First-principles data

Compound	Symmetry	Case	Functional	Remark	Ionization energy [eV]	measured
Al1 N2 Sc1(010)	Pmmn, No. 59	t_film = 4.4 Å	GGA-PBEsol	-	3.92	-
InGaSb2	P3m1	(11-20) surface, 8.9 Å film	GGA-PBEsol	-	4.78	-
S1 Se3 W2	Cm, No. 8	two-dimensional structure, 1 ML	PBE+D3(BJ)	doubtful	5.36	-
W2MoS3Se3	Cm	sheet, 2 layers	HSE	doubtful	5.31	-
cubic CdSe(110)	F4̄3m, No. 216	t_film = 8.8 Å	HSE06@PBE	-	6.29	CdSe (wurtzite, P63mc): ionisation energy = 6.62 eV ((110) face, photothreshold)
S1 Se1 Zr1	P3m1, No. 156	two-dimensional structure, 4-layer	PBE+D3(BJ)	-	5.71	-
Mo1 Se1 Te1	Pmn2₁, No. 31	two-dimensional structure, 4-layer	r²SCAN	doubtful	5.04	-
Ag1 As1 O2(001)	C2, No. 5	t_film = 6.3 Å	GGA-PBE	-	5.04	-
zinc-blende AlP	F-43m	(110) surface, 11.6 Å film	HSE06@PBE	-	6.21	-
Cs2SnI6	Fm-3m	(111) surface, 13.3 Å film	GGA-PBEsol	-	5.62	Cs2SnI6 (Fm-3m): ionisation energy = 5.94 eV (powder, 300 K, UPS)
wurtzite HgS(112̄0)	P6₃mc, No. 186	t_film = 6.2 Å	GGA-PBE	doubtful: the cells may differ in a second way, such as a distortion that only some of them made, so their differences needn't come from the stated change	5.70	HgS (phase not stated): ionisation energy = 5.9 eV (photoelectric threshold)
Ge1 Hf1 O4(010)	Cmmm, No. 65	t_film = 10.0 Å	HSE06@PBE	-	8.28	-
Al1 K1 Te2(101)	I4/mcm, No. 140	t_film = 5.3 Å	PBE+D3	-	4.51	-
GeSb2Se4	-	sheet	r²SCAN	doubtful	4.92	-
Mg1 Pb1 S2(010)	Pmmn, No. 59	t_film = 11.4 Å	r²SCAN	-	4.74	-
WSeS	C2/m	sheet, 2 layers	GGA-PBE	-	5.07	-
K1 Sb1 Se2(001)	P2/c, No. 13	t_film = 12.5 Å	r²SCAN	-	5.04	-
Sn2GeSSe5	Cm	sheet, 3 layers	HSE06@PBE	doubtful	6.42	-
chalcopyrite AgInSe₂(110)	-	t_film = 8.8 Å	GGA-PBE	-	5.61	-
Cd1 Cl2	R3̄m, No. 166	two-dimensional structure, 1 ML	PBE+D3	-	7.95	-
Mo1 S1 Te1	P3̄m1, No. 164	two-dimensional structure, 3-layer	optB86b-vdW	doubtful	3.83	-
half-Heusler ScPdSb(110)	-	t_film = 4.4 Å	HSE	-	4.13	-
In2 P1 Sb1(112̄0)	R3m, No. 160	t_film = 8.9 Å	LDA	-	4.91	-
GeS	-	neutral Ge vacancy in a sheet, 32-atom cell	GGA-PBEsol	-	5.22	-
Al1 N1(110)	F4̄3m, No. 216	t_film = 7.7 Å	GGA-PBEsol	-	5.53	Al1 N1 (P63mc): ionisation energy = 9.5 eV (air-exposed epitaxial film, unchanged after sputter and anneal, synchrotron ARUPS)
Al4 As2 P1 Sb1(112̄0)	R3m, No. 160	t_film = 10.2 Å	AM05	-	4.82	-
Hf1 O4 Ti1(010)	P2₁/m, No. 11	t_film = 7.3 Å	GGA-PBE	doubtful: the cells may differ in a second way, such as a distortion that only some of them made, so their differences needn't come from the stated change	7.36	-
α-cristobalite GeO2	P41212	(001) surface, 9.0 Å film	GGA-PBEsol	-	8.04	-
Ga2NAs	R3m	(11-20) surface, 5.4 Å film	r²SCAN	-	5.13	-
Hf1 S1 Se1	Cm, No. 8	two-dimensional structure, 2-layer	HSE06@PBE	-	6.37	-
In3 P2 Sb1(010)	Imm2, No. 44	t_film = 12.9 Å	AM05	-	4.47	-
Ga1 Se1	-	two-dimensional structure	revPBE	-	5.50	-